ZrCuIn (No. 186) by DFT-r2SCAN → lowest zone-center optical phonon frequency (negative if imaginary) 104.9 cm-1
delafossite AgAlO2 (R-3m), +4.5% shear strain between [0001] and [11-20] by DFT-PBEsol → E_strained − E_unstrained 1.418 meV per atom, τ 0.927 GPa
SrO2 (Pa-3) by DFT (LDA) → low-frequency dielectric constant 14.1
ZnCdOS (No. 9) by DFT-r2SCAN → directionally averaged hole effective mass (harmonic mean) 0.370 m_0, max. Γ phonon freq. (computed cell) 483.3 cm-1, mixing energy relative to Cd2OS and Zn2OS in the I-42d structure -3.640 meV per atom
dinickel boride (Ni2B) (No. 189) by MACE-MPA-0 (machine-learned potential) → Hill-averaged shear modulus GH 73.41 GPa, VRH-averaged elastic modulus E 199.3 GPa, elastic constant C11 309.6 GPa, elastic constant C12 203.0 GPa, elastic constant C13 211.3 GPa, elastic constant C33 246.2 GPa
SC16 gallium arsenide by BEEF-vdW → lowest zone-center optical phonon frequency (negative if imaginary) 71.28 cm-1
Cs2BaSn2Te4 (No. 12) by DD-RSH-CAM → theoretical smallest valence-to-conduction band gap at the same k-point 1.402 eV
Sn5Ge2Si3 (Imm2), -1.6% biaxial strain in the (100) plane by HISS → E_strained − E_unstrained 6.654 meV per atom, mean in-plane stress σ∥ (positive = tensile) -2.458 GPa
tetragonal YC2 (I4/mmm), +2% uniaxial strain along [110] by DFT-HSE06 → volume per atom 14.0 Å³/atom; vs expt.: unstrained YC2 (I4/mmm): volume = 13.95 Å³/atom (diffraction)
MgAl2Se4 (No. 66) by DFT-r2SCAN → volume per atom 23.7 Å³/atom
HfAgSi (No. 187) by DFT-PBEsol → ρ0λ along c 13.40 10⁻¹⁶ Ω m²
Ag2AuIn (P4/mmm) by DFT-PBEsol → density of states N(E) averaged over approximately EF ± 0.2 eV 0.290 states/eV per atom, mean Fermi speed 12.02 10⁵ m/s, Hill-averaged shear modulus GH 25.81 GPa, VRH-averaged elastic modulus E 72.06 GPa, elastic constant C11 137.0 GPa, elastic constant C12 119.3 GPa
Mg2Zn2Se3Te (Cm) by DFT-r2SCAN → E_form -1.01 eV atom⁻¹
In2AlGaSe4 (P1), +1.6% biaxial strain in the (001) plane by PET-MAD-S 1.6 (machine-learned potential) → volume per atom 28.3 Å³/atom
YScIrNi (No. 216) by DFT (LDA) → E_form -0.67 eV atom⁻¹
InGa2AlN2As2 (No. 6) by DFT (LDA) → volume per atom 16.9 Å³/atom
PtCl3I (No. 12), ε_biax = -1.2% in the (001) plane by DFT (LDA) → theoretical smallest valence-to-conduction band gap at the same k-point 0.461 eV
PbCu2O3 (No. 10) by DFT-HSE06 → theoretical energy band gap 0.00 eV
cubic sodium antimonide by rMGGAC → theoretical smallest valence-to-conduction band gap at the same k-point 1.914 eV; vs expt.: Na3Sb (hexagonal, P63/mmc): band gap = 1.1 eV (n-type photocathode)
SiGe (No. 166), ε_biax = -1.5% in the (0001) plane by DFT-PBEsol → theoretical energy band gap 0.20 eV; vs expt.: Si0.5Ge0.5 (alloy, amorphous): optical gap = 1.43 eV (film, hydrogenated a-Si,Ge:H, about 50 at.% Ge, magnetron sputtered, Tauc plot)
Cs3Au3P2 (No. 166), uniaxially strained by +2.25% along [11-20] by DFT-PBEsol → volume per atom 31.2 Å³/atom
L12 NbCo3 (No. 221) by DFT-HSE06 → volume per atom 11.5 Å³/atom
Cd3Mg3S2Se4 (P-3m1) by DFT-r2SCAN → directionally averaged hole effective mass (harmonic mean) 0.568 m_0, Hill-averaged shear modulus GH 40.86 GPa, VRH-averaged elastic modulus E 103.0 GPa, elastic constant C11 126.7 GPa, elastic constant C12 43.71 GPa
Al5P2As2Sb (I-4m2) by GFN1-xTB (tight binding) (remark: without LO-TO splitting) → highest optical phonon frequency at Γ 425 cm-1